Q: What does HSE give for InAgAsI (R3m)?
A: The calculated smallest direct gap is 1.059 eV.

Task: estimate the HSE06@PBE result for a (100)-oriented AlGa2P3 surface (I-4m2) (7.7 Å film).
Answer: calculated smallest direct gap 2.576 eV

Q: What does PBE0@PBE give for a (11-20)-oriented wurtzite aluminum nitride surface (P63mc) (9.4 Å film)?
A: The calculated smallest direct gap is 4.911 eV.
In experiments on bulk AlN (P63mc), the band gap is 6.02 eV.

Task: estimate the r²SCAN+D3(BJ) result for MoSTe (P63mc).
Answer: calculated smallest direct gap 1.468 eV

Q: What does HSE06@PBE give for a (10-10)-oriented NbNaS2 surface (P63/mmc) (5.9 Å film)?
A: The calculated smallest direct gap is 0.787 eV.

Q: What does HSE give for a (001)-oriented TiGeO4 surface (I41/a) (7.7 Å film)?
A: The calculated smallest direct gap is 4.525 eV.

Q: What does LDA (VWN) give for SbBr3 (antimony tribromide) (C2/m)?
A: The calculated smallest direct gap is 2.073 eV.

Task: estimate the DFT-LDA result for the (001) surface of C (Ia-3) (4.5 Å film, hydrogen-capped).
Answer: calculated smallest direct gap 2.860 eV
As measured, bulk C (diamond, Fd-3m) has a smallest direct gap of 7.3 eV (Γ25'v to Γ15c).

Task: estimate the GGA-PBEsol result for a (11-20)-oriented NbSiC2 surface (P63mc) (6.4 Å film).
Answer: calculated smallest direct gap 0.577 eV

Q: What does HSE give for a (11-20)-oriented AlTlPAs surface (P3m1) (8.2 Å film)?
A: The calculated smallest direct gap is 1.607 eV.

Q: What does HSE06@PBE give for the (001) surface of PtPdSe4 (P21/c) (5.9 Å film)?
A: The calculated smallest direct gap is 1.748 eV.

Q: What does B3LYP give for a (100)-oriented TiZrSr2O6 surface (I4/m) (11.2 Å film)?
A: The calculated smallest direct gap is 4.921 eV.

Task: estimate the GGA-PBE result for SiO2 (silica) (Pna21).
Answer: calculated smallest direct gap 5.744 eV
In the lab, SiO2 (P42/mnm) shows an optical gap of 8.75 eV (single crystal, 290 K, optical absorption threshold).

Q: What does HSE give for monoclinic HfO2 (P21/c)?
A: The calculated smallest direct gap is 5.763 eV.
In experiments on HfO2 (P21/c), the smallest direct gap is 5.61 eV (monoclinic, powder, 300 K, diffuse reflectance).

Task: estimate the HSE06@PBE result for a (010)-oriented Ga3As2Sb surface (Imm2) (18.5 Å film).
Answer: calculated smallest direct gap 1.100 eV

Task: estimate the rev-vdW-DF2 result for Ge2BiSb3Te8 (Pm).
Answer: calculated smallest direct gap 0.295 eV

Q: What does GGA-PBEsol give for a (010)-oriented Bi3SbSeTe5 surface (Cm) (4.3 Å film)?
A: The calculated smallest direct gap is 1.188 eV.

Q: What does r²SCAN+D4 give for a (110)-oriented cubic potassium hexafluorosilicate surface (Fm-3m) (11.4 Å film)?
A: The calculated smallest direct gap is 7.954 eV.
Experimentally, bulk K2SiF6 (Fm-3m) has an optical gap of 9.6 eV (powder, 7.3 K, exciton peak in synchrotron VUV luminescence excitation spectrum).

Task: estimate the PBE0@PBE result for the (100) surface of rutile SnO2 (P42/mnm) (11.9 Å film).
Answer: calculated smallest direct gap 3.856 eV
As measured, bulk SnO2 (rutile, P42/mnm) has a band gap of 3.7 eV (0 K).

Q: What does PBE+D4 give for the (11-20) surface of In2CTe (R3m) (8.0 Å film)?
A: The calculated smallest direct gap is 0.710 eV.

Task: estimate the PBE0@PBE result for a (110)-oriented 3C-silicon carbide surface (F-43m) (12.3 Å film, hydrogen-capped).
Answer: calculated smallest direct gap 3.402 eV
Experiment gives bulk SiC (3C, F-43m) a smallest direct gap of 6.0 eV (298 K).

Q: What does HSE06@PBE give for an atomically thin sheet of GaInSeTe (R3m) (2 layers)?
A: The calculated smallest direct gap is 1.683 eV.

Q: What does AM05 give for a (010)-oriented NbTaO5 surface (Cm) (7.7 Å film)?
A: The calculated smallest direct gap is 2.722 eV.

Q: What does rev-vdW-DF2 give for a sheet of HfTiS2Se2 (Pm) (2 layers) (remark: doubtful: the gap is so narrow that the bands may be crossed or inverted)?
A: The calculated smallest direct gap is 0.143 eV.